With PET-OMAD-S (machine-learned potential), we obtain for Cd₂HgTe₃ (I-4m2) (-1.6% biaxial strain parallel to (001)) an E_strained − E_unstrained of 1.878 meV per atom and an avg. in-plane stress (+ = tension) of -0.566 GPa.

With DFT-PBEsol, we obtain for Pb4C3Ge (P-4m2) a formation energy per atom of 1.25 eV/atom.

Calculations on In2Al3NP4 (Cm) (-1% biaxial strain in the (010) plane) with DFT-PBEsol yield an a-axis length of 12.77 Å, a unit-cell parameter b of 3.815 Å, a lattice constant c of 9.361 Å, a calculated density of 3.804 g/cm³, an average nearest-neighbor distance ⟨d_NN⟩ of 2.253 Å and a distance from nitrogen to the closest atom in its first coordination shell of 2.061 Å.

With DFT-HSE06, we obtain for Ti2N2ClBr (Pmm2) (+1.5% biaxial strain in the (001) plane, other dimensions held) a calculated smallest direct gap of 1.470 eV.

With DFT-r2SCAN, we obtain for rock-salt LaSb (Fm-3m) (+0.5% biaxial strain in the (001) plane) a lowest zone-centre optic mode frequency (negative when imaginary) of 112.5 1/cm.

Calculations on YSc2In2N5 (C2/m) with SevenNet-l3i5 (machine-learned potential) yield a volume per atom of 12.8 Å3/atom.

With PET-OMat-S (machine-learned potential), we obtain for Sn2Bi2Se5 (Cm) a G_Hill of 15.98 GPa, an E_VRH of 40.83 GPa, a Voigt-Reuss-Hill Poisson ratio ν_VRH of 0.277, a longitudinal sound velocity v_l (polycrystalline) of 2.858 km/s, a transverse wave speed c_T in a polycrystalline solid of 1.587 km/s and a Debye temperature (elastic) of 168.4 K.

In experiments on LaZn2 (Imma) at ambient pressure, the volume is 23.00 Å³/atom (diffraction). With DFT-PBEsol, we obtain for LaZn₂ (P6/mmm) (P = 3 GPa) a volume per atom of 20.5 Å3/atom.

With WC, we obtain for CuS (P42/mmc) a mean density of states in a window of roughly ±0.2 eV centred on E_F of 0.377 states/eV per atom and a Fermi velocity averaged over the Fermi surface of 6.450 10⁵ m/s.

With DFT-PBE, we obtain for In₃AlP₄ (Amm2) a volume per atom of 24.9 Å3/atom.

Calculations on kieserite-type MgH₂SeO₅ with PET-OMat-S (machine-learned potential) yield a volume per atom of 11.3 Å3/atom.

Calculations on CuIO₃ (P6₃) with DFT-PBE yield a formation energy per atom of -0.14 eV/atom.

With rigid-ion Morse (force field), we obtain for Ba3ZrTi2O9 (Pmm2) (+1% uniaxial strain along [001]) (remark: doubtful) an E_strained − E_unstrained of 0.893 meV per atom and a uniaxial stress (tension positive) of 2.107 GPa.

Calculations on NbTaN2 (P-3m1) (on the lattice of HfTaN2) with DFT-PBE yield a Fermi velocity averaged over the Fermi surface of 3.745 10⁵ m/s.

With PBE+D3(BJ), we obtain for Al5P4As (Imm2) (-1% uniaxial strain along [100]) a calculated smallest direct gap of 1.360 eV.

With DFT-r2SCAN, we obtain for BaMgF₂Cl₂ (Cm) (remark: doubtful) a direction-averaged hole mass m_h (harmonic mean) of 2.163 m_e.

With optB88-vdW, we obtain for LiPbAs (P4₂/mmc) a mean density of states in a window of roughly ±0.2 eV centred on E_F of 0.190 states/eV per atom.

With MACE-MPA-0 (machine-learned potential), we obtain for AlIn3Sb2Bi2 (Fmm2) (+2% uniaxial strain along [010]) a volume per atom of 31.4 Å3/atom.

With DFT-PBEsol, we obtain for KLaTiNbO₆ (F-43m) (+0.8% [111] uniaxial strain) a mean density of states in a window of roughly ±0.2 eV centred on E_F of 0.211 states/eV per atom, an E_strained − E_unstrained of 0.292 meV per atom and a uniaxial stress (tension positive) of 1.112 GPa.

With PET-OMat-S (machine-learned potential), we obtain for B₆AsSb₅ (P3m1) a G_Hill of 84.38 GPa, an E_VRH of 198.2 GPa, a second-order elastic constant C11 of 220.2 GPa, a second-order elastic constant C12 of 47.47 GPa, a second-order elastic constant C13 of 34.72 GPa and a second-order elastic constant C33 of 239.3 GPa.

Calculations on MgSnO₂ (P4mm) with LDA+U (remark: doubtful) yield an effective mass of electrons of 0.31 m_e.

Calculations on Ba2MnCrO6 (P4/mmm) with MACE-MPA-0 (machine-learned potential) yield a second-order elastic constant C44 of 79.91 GPa.

With DFT-PBEsol, we obtain for Pb4Ge5C (R3m) (on the lattice of Sn4Ge5C) a mean density of states in a window of roughly ±0.2 eV centred on E_F of 0.265 states/eV per atom.

With DFT-PBE, we obtain for AgFeOS (R3m) a mean density of states in a window of roughly ±0.2 eV centred on E_F of 0.638 states/eV per atom, a Fermi velocity averaged over the Fermi surface of 2.511 10⁵ m/s, a near-E_F spin polarization of -41.89 % and a largest local magnetic moment (spin contribution) of 2.354 Bohr magnetons.